Calculated properties

- layered monoclinic GeS2, germanium-on-sulfur antisite, 4e position (0.33, 0.03, 0.8), grown under conditions most conducive to this defect: r2SCAN+rVV10 with HSE06 band edges ΔHf (EF = E_VBM + Eg/2) 1.42 eV
- La3BeAlS7 [P6_3], lithium substituting for beryllium: HSE06 ε(+/−) − Ev 0.62 eV, Ec − ε(+/−) 2.38 eV
- rhombohedral Bi2Se3, nitrogen substituting for selenium, 6c site at fractional coordinates (0, 0, 0.21), growth optimized for forming this defect: r2SCAN+rVV10 with HSE06 band edges (remark: further charges may be stable) defect formation energy at the valence band maximum (q = +3) 3.29 eV, defect formation energy at the valence band maximum (q = +2) 3.97 eV, defect formation energy at the valence band maximum (q = +1) 4.07 eV, defect formation energy at the valence band maximum (q = -1) 3.44 eV
- CaAlO(BO3) [Ccc2], hydrogen interstitial, in the growth regime where the defect forms most readily: r2SCAN with HSE06 band edges defect formation energy at the valence band maximum (q = +1) -1.97 eV, defect formation energy at the valence band maximum (q = 0) 3.36 eV, defect formation energy at the valence band maximum (q = -1) 6.79 eV
- delafossite CuGaO2 [R-3m]: r2SCAN calculated Eg 1.3 eV; vs measured: band gap = 2.55 eV (powder, optical absorption)
- chalcostibite CuSbS2 [Pnma], interstitial Cu: HSE06 ε(+/−) − Ev 1.16 eV, Ec − ε(+/−) 0.46 eV
- Ca2CuZn2P3 [P6_3/mmc], oxygen substituting for phosphorus, defect at 4f (1/3, 2/3, 0.07), optimal synthesis conditions for its formation: r2SCAN with HSE06 band edges (remark: further charges may be stable) ΔHf (EF = E_VBM + Eg/2) 2.26 eV
- alpha-quartz SiO2 [P3221], As on Si's site next to interstitial F: HSE06 (remark: the host may rearrange around As_Si–F_i(-2)) ε(0/2−) − Ev 5.55 eV, Ec − ε(0/2−) 2.23 eV
- ordered AgSn0.5Si0.5Te2(001) [Fmm2], terminated by a half-occupied layer of Ag over 2 Te, from the bulk band edges: HSE06 valence band maximum below the vacuum level 5.0 eV
- CuIrSiS4(101) [Imma], terminated by a half-occupied layer of Si over Cu: r2SCAN unoccupied surface-state depth (Ec − Ess) 1.27 eV, directionally averaged tensile surface stress -0.3 N/m
- Sc4PdPt2(01-12) [R-3m], terminated by Pd over 2 Sc: r2SCAN work function Φ 3.4 eV
- PuOF(100) [P4/nmm], terminated by PuOF over PuOF: r2SCAN directionally averaged tensile surface stress 0.7 N/m